First-principles data

Crystal; Space group; Case; experimental value; Method; Remark; Mean atomic volume [Å3/atom]
LiNbS3; R-3; +0.75% uniaxial strain along [1-100]; -; PET-OMat-S (machine-learned potential); -; 20.1
antiperovskite Ca3SnO; -; -; volume 22.59 Å³/atom (diffraction); PBEsol; -; 21.9
NiCu3; R-3m, No. 166; -; -; MEAM (force field); -; 11.6
Cs2PbSnI6; Pmc21, No. 26; (001) biaxial strain, ε = +0.75%; -; PET-OMAD-S+D3(BJ) (machine-learned potential); -; 40.0
yttrium indium oxide; R32, No. 155; -; YInO3 (P63cm): volume 13.86 Å³/atom (diffraction); SevenNet-l3i5+D3(BJ) (machine-learned potential); -; 13.9
thortveitite-type indium disilicate; -; uniaxial [100] strain of -1.2%; unstrained In2Si2O7 (C2/m): volume 11.89 Å³/atom (300 K, diffraction); PET-OMat-S (machine-learned potential); -; 12.4
MgI2O6; P3; -1.6% biaxial strain in the (0001) plane; -; PET-OMAD-S+D3(BJ) (machine-learned potential); doubtful: it relaxed to a cell whose proportions differ from the given one's by over 8%; 12.8
Ba3ReH7; P63/mmc, No. 194; -; -; PBEsol; -; 17.8
ThAu2; P6/mmm, No. 191; pressurized to 1.5 GPa; ThAu2 (P6/mmm) at ambient pressure: volume 22.06 Å³/atom (diffraction); AM05; -; 21.6
W4SSe6Te; Cm, No. 8; -; -; r²SCAN+D3(BJ); -; 20.8
ordered ZnSe0.5Te0.5; R3m, No. 160; -; -; Stillinger-Weber (force field); -; 25.6
Ru4Pt2NiAl7; P4mm, No. 99; -; -; PBEsol; -; 13.3
ScNiO3; P4mm, No. 99; -; -; PBEsol; -; 10.5
Cd3S2Se; C2/m, No. 12; (001) biaxial strain, ε = -3.6%; -; PBEsol; -; 19.9
CsKH6SnO6; R3, No. 146; (0001) biaxial strain, ε = +1%; -; r2SCAN; -; 11.7
LiInHf2O6; R3, No. 146; uniaxial [0001] strain of -1%; -; WC; -; 12.1
RuNiCu2Al4; Pmmm; -; -; PET-OMat-S (machine-learned potential); -; 13.0
Ba4HfZrTi2O12; Amm2; -; -; PET-OMat-S (machine-learned potential); -; 14.3
HfZrTi2S8; Pm, No. 6; -; -; MACE-MPA-0+D3(BJ) (machine-learned potential); -; 18.4
GeSi2O6; C222, No. 21; -; -; PBEsol; -; 14.6
Ti6IrAu; Pm-3, No. 200; -; -; PBEsol; -; 15.6
CSi3; P3m1, No. 156; uniaxial [0001] strain of +1%; -; Tersoff (force field); -; 14.5
h-BN; P63/mmc; -1.5% biaxial strain in the (0001) plane; unstrained BN (P63/mmc): volume 9.04 Å³/atom (diffraction); LDA; -; 8.5
Cu2Ti3TeP6O24; R3; +1.5% biaxial strain in the (0001) plane; -; r2SCAN; -; 12.9